Simulation summary

CaZr12C8O8 (space group R-3m) by r2SCAN → elastic shear modulus 81 GPa, tensile modulus 196 GPa
pyrochlore Y2Ge2O7 (space group Fd-3m) by an estimate of Ce³⁺'s light (r2SCAN+U ΔSCF and a learned potential's force constants) → estimated Stokes shift of the Ce³⁺ emission 0.20 eV, estimated bandwidth of each component of the Ce³⁺ emission doublet at 300 K 190 meV
hexagonal tricopper arsenide (Cu3As) (space group P6_3/mmc) by PBEsol → V/N 12.6 Å^3/atom [lab value: Cu3As (P-3c1): volume 13.48 Å³/atom (diffraction)]
CoIrN4I3 (space group Cmmm), (010) surface by PET-MAD → E_ads(H2, molecular) (MLIP energies and geometries) -0.06 eV
galena (lead sulphide) (space group Fm-3m) by r2SCAN+rVV10 → V/N 26.3 Å^3/atom [lab value: volume 26.06 Å³/atom (250 K, diffraction)]
orthorhombic AcVO4 (space group Pna2_1), point defect Si_{V} by r2SCAN, against HSE06's band edges → E_C − E_D 4.35 eV
orthorhombic KPt2AgAu2 (space group Cmmm) by r2SCAN → heat of formation -0.07 eV atom⁻¹
tetragonal Cu17SiP9(100) (space group I-4m2) by r2SCAN → work function Φ 4.76 eV
monoclinic Li10Lu10O19 (space group C2) by r2SCAN → K_0 106 GPa
monoclinic CdIn3GeN5(101) (space group P2_1) by r2SCAN → IP 5.26 eV
orthorhombic Pd5Tl3 (space group Pmma) by revTPSS → density 13.24 g/cm^3, N(E_F) 0.35 per eV per atom
trigonal YTi27V26C54 (space group P-3m1) by r2SCAN → heat of formation -0.74 eV atom⁻¹